We ran DFT-PBEsol on PdNiAgIn2 in P3m1 (-0.75% biaxial strain in the (0001) plane) and found that its lattice parameter a is 4.320 angstrom, its unit-cell edge length c is 5.429 angstrom, its density is 9.511 g/cm³, its mean distance to the closest neighbouring atom is 2.628 angstrom, its distance from palladium to the closest atom in its first coordination shell is 2.705 angstrom and its largest Pd–ligand distance in the first coordination shell is 2.888 angstrom. We ran DFT (LDA) on paraelectric LiNbO3 (-3% biaxial strain in the (0001) plane) and found that its lattice parameter a is 4.976 angstrom, its unit-cell edge length c is 13.91 angstrom, its density is 4.939 g/cm³, its mean distance to the closest neighbouring atom is 1.863 angstrom, its distance from oxygen to the closest atom in its first coordination shell is 1.839 angstrom and its largest O–ligand distance in the first coordination shell is 1.957 angstrom. Measurements on unstrained LiNbO3 (R-3c) find a = 5.138, c = 13.499 Å (diffraction). Measurements on unstrained LiNbO3 (trigonal, R3c) find a density of 4.64 g/cm³ (X-ray density). We ran DFT-PBEsol on Ga2AlP3 in P3m1, no. 156 (-1% biaxial strain in the (0001) plane) and found that its lattice parameter a is 3.814 angstrom, its unit-cell edge length c is 9.482 angstrom, its density is 3.605 g/cm³, its mean distance to the closest neighbouring atom is 2.344 angstrom, its distance from phosphorus to the closest atom in its first coordination shell is 2.342 angstrom and its largest P–ligand distance in the first coordination shell is 2.365 angstrom. We ran DFT-PBEsol on Sr2NbSnO6 in P4/mmm, no. 123 (at 2.5 GPa) and found that its lattice parameter a is 5.711 angstrom, its unit-cell edge length c is 4.022 angstrom, its density is 6.112 g/cm³, its mean distance to the closest neighbouring atom is 2.178 angstrom and its average Nb-site bond length (6 nearest neighbors) is 2.010 angstrom. When In3Ga3Al2As8 in P3m1, no. 156 (+1.2% biaxial strain in the (0001) plane) is calculated with DFT-PBE, the lattice parameter a is 4.219 angstrom, the unit-cell edge length c is 27.37 angstrom, the density is 4.750 g/cm³, the mean distance to the closest neighbouring atom is 2.542 angstrom, the distance from gallium to the closest atom in its first coordination shell is 2.507 angstrom and the largest Ga–ligand distance in the first coordination shell is 2.564 angstrom. We ran DFT-r2SCAN on Pb5SSe4 in Immm (+2.4% uniaxial strain along [001]) and found that its lattice parameter a is 4.280 angstrom, its b is 6.135 angstrom, its unit-cell edge length c is 22.23 angstrom, its density is 7.877 g/cm³, its mean distance to the closest neighbouring atom is 3.053 angstrom and its distance from sulfur to the closest atom in its first coordination shell is 3.019 angstrom. When Si6Ge3CSn2 in P1, no. 1 (+1% biaxial strain in the (010) plane) is calculated with DFT-PBEsol, the lattice parameter a is 6.765 angstrom, the b is 6.705 angstrom, the unit-cell edge length c is 6.793 angstrom, the density is 4.230 g/cm³, the mean distance to the closest neighbouring atom is 2.230 angstrom and the distance from carbon to the closest atom in its first coordination shell is 1.956 angstrom. We ran DFT-PBE on Be2SeS in P-4m2 and found that its lattice parameter a is 3.557 angstrom, its unit-cell edge length c is 5.027 angstrom, its density is 3.370 g/cm³ and its mean distance to the closest neighbouring atom is 2.158 angstrom. We ran DFT-PBEsol on ZrWMo2N4 in P2/m, no. 10 and found that its lattice parameter a is 4.975 angstrom, its b is 2.895 angstrom, its unit-cell edge length c is 5.743 angstrom, its density is 10.50 g/cm³, its mean distance to the closest neighbouring atom is 2.169 angstrom and its angle β between the conventional lattice vectors a and c is 90.02 degrees. We ran PBE+U on Ba3Ir2MnO9 in P63/mmc, no. 194 and found that its lattice parameter a is 5.851 angstrom and its unit-cell edge length c is 14.47 angstrom. We ran DFT-PBEsol on MgGeO3 in R32, no. 155 (-2.4% biaxial strain in the (0001) plane) and found that its lattice parameter a is 4.892 angstrom, its unit-cell edge length c is 13.56 angstrom, its density is 5.140 g/cm³, its mean distance to the closest neighbouring atom is 1.915 angstrom, its distance from magnesium to the closest atom in its first coordination shell is 1.948 angstrom and its largest Mg–ligand distance in the first coordination shell is 2.135 angstrom. Experiment gives unstrained MgGeO3 (ilmenite, R-3) a density of 4.97 g/cm³. When Hf2ZrCr2N5 in R3m, no. 160 (+1.5% biaxial strain in the (0001) plane) is calculated with DFT-PBEsol, the lattice parameter a is 3.163 angstrom, the unit-cell edge length c is 36.31 angstrom, the density is 9.853 g/cm³, the mean distance to the closest neighbouring atom is 2.165 angstrom, the distance from zirconium to the closest atom in its first coordination shell is 2.241 angstrom and the largest Zr–ligand distance in the first coordination shell is 2.284 angstrom. We ran DFT-PBEsol on Y2NP in R-3m (+1.6% uniaxial strain along [1-100]) and found that its lattice parameter a is 3.692 angstrom, its unit-cell edge length c is 18.45 angstrom, its density is 5.152 g/cm³, its mean distance to the closest neighbouring atom is 2.553 angstrom, its distance from yttrium to the closest atom in its first coordination shell is 2.491 angstrom and its largest Y–ligand distance in the first coordination shell is 2.740 angstrom. When CaFe2PAs in P3m1, no. 156 (at 4 GPa) is calculated with DFT-PBE, the lattice parameter a is 3.811 angstrom, the unit-cell edge length c is 6.658 angstrom, the density is 5.110 g/cm³, the mean distance to the closest neighbouring atom is 2.357 angstrom and the mean first-shell distance ⟨R⟩ for the Fe site is 2.408 angstrom. When In3FeO6 in Pc, no. 7 is calculated with PBE+U, the lattice parameter a is 5.773 angstrom, the b is 5.464 angstrom, the unit-cell edge length c is 7.980 angstrom and the angle β between the conventional lattice vectors a and c is 94.40 degrees. When HfSiC2 in P63mc, no. 186 (-1.5% uniaxial strain along [11-20]) is calculated with DFT-PBEsol, the lattice parameter a is 3.338 angstrom, the unit-cell edge length c is 10.78 angstrom, the density is 7.429 g/cm³, the mean distance to the closest neighbouring atom is 1.940 angstrom, the distance from silicon to the closest atom in its first coordination shell is 1.855 angstrom and the largest Si–ligand distance in the first coordination shell is 2.004 angstrom. We ran DFT-PBE on ordered Zr0.5Ti0.5 in Pm-3m, no. 221 (at 10 GPa) and found that its lattice parameter a is 3.317 angstrom, its density is 6.327 g/cm³, its mean distance to the closest neighbouring atom is 2.873 angstrom, its distance from titanium to the closest atom in its first coordination shell is 2.873 angstrom, its largest Ti–ligand distance in the first coordination shell is 2.873 angstrom and its relative volume change is -8.646 %. When Co3NiSi8 in Pmmm, no. 47 is calculated with DFT-PBE, the lattice parameter a is 3.792 angstrom, the b is 5.371 angstrom, the unit-cell edge length c is 7.596 angstrom, the density is 4.939 g/cm³, the mean distance to the closest neighbouring atom is 2.312 angstrom and the distance from nickel to the closest atom in its first coordination shell is 2.333 angstrom. We ran DFT-PBE on ordered Sc0.5In0.5N in R-3m, no. 166 and found that its lattice parameter a is 3.269 angstrom, its unit-cell edge length c is 31.76 angstrom, its density is 6.367 g/cm³ and its mean distance to the closest neighbouring atom is 2.291 angstrom. When HfSnSSe3 in P3m1, no. 156 (at 1.5 GPa) is calculated with PBE+D3(BJ), the lattice parameter a is 3.709 angstrom, the unit-cell edge length c is 11.68 angstrom, the density is 6.759 g/cm³, the mean distance to the closest neighbouring atom is 2.642 angstrom, the distance from selenium to the closest atom in its first coordination shell is 2.659 angstrom and the largest Se–ligand distance in the first coordination shell is 2.684 angstrom. We ran DFT-PBE on Na2PtO3 in Fddd (-2% biaxial strain in the (001) plane) and found that its lattice parameter a is 6.337 angstrom, its b is 8.889 angstrom, its unit-cell edge length c is 19.27 angstrom, its density is 7.077 g/cm³, its mean distance to the closest neighbouring atom is 2.142 angstrom and its distance from oxygen to the closest atom in its first coordination shell is 2.066 angstrom. Measurements on Na2PtO3 (Fddd) find a = 6.282, b = 9.062, c = 18.838 Å (diffraction, on the paper's own axes). When Bi2RuTiO6 in P4/mmm is calculated with DFT-PBEsol, the lattice parameter a is 5.514 angstrom, the unit-cell edge length c is 3.954 angstrom, the density is 9.155 g/cm³ and the mean distance to the closest neighbouring atom is 2.109 angstrom. When ordered Mg0.25Zn0.75O in P3m1, no. 156 (+1.2% biaxial strain in the (11-20) plane) is calculated with DFT-PBEsol, the lattice parameter a is 3.265 angstrom, the unit-cell edge length c is 10.47 angstrom, the density is 4.946 g/cm³, the mean distance to the closest neighbouring atom is 1.977 angstrom, the distance from magnesium to the closest atom in its first coordination shell is 1.966 angstrom and the largest Mg–ligand distance in the first coordination shell is 1.996 angstrom. We ran DFT (LDA) on TiSi3C4 in P3m1, no. 156 (-4.5% uniaxial strain along [11-20]) and found that its lattice parameter a is 3.108 angstrom, its unit-cell edge length c is 10.33 angstrom, its density is 3.562 g/cm³, its mean distance to the closest neighbouring atom is 1.869 angstrom, its distance from carbon to the closest atom in its first coordination shell is 1.855 angstrom and its largest C–ligand distance in the first coordination shell is 2.059 angstrom.